At the PET-OMAD-S (machine-learned potential) level, cubic barium in Im-3m, no. 229 shows a volume of 58.1 Å^3/atom. Experiment gives it a volume of 63.44 Å³/atom (300 K, diffraction).
According to PET-OMat-S (machine-learned potential), ZnHfN2 in I41/amd has a volume of 11.6 Å^3/atom.
According to LDA, trigonal GeSi10C in P3m1, no. 156 (under biaxial strain of -3% in the (0001) plane) has a volume of 17.3 Å^3/atom.
According to mBEEF, tetragonal Be2SnGeAs4 in I-4, no. 82 (under biaxial strain of +1% in the (001) plane) has a volume of 21.2 Å^3/atom.
According to HSE12, δ′-NbN in P63/mmc (-1.6% uniaxial strain along [0001]) has a volume of 10.3 Å^3/atom. Measurements on unstrained NbN (P63/mmc) find a volume of 10.55 Å³/atom (diffraction).
At the MACE-MPA-0 (machine-learned potential) level, beta-molybdenum monoboride in Cmcm, no. 63 (under biaxial strain of +0.8% in the (001) plane) shows a volume of 10.5 Å^3/atom. As measured, unstrained MoB (I41/amd) has a volume of 10.23 Å³/atom (diffraction).
At the r2SCAN+rVV10+SOC level, monoclinic Ta2NbRu6Pt3 in C2/m, no. 12 (external pressure of 2 GPa) shows a volume of 14.5 Å^3/atom.
At the r2SCAN level, cubic Y3GaC in Pm-3m, no. 221 shows a volume of 22.9 Å^3/atom.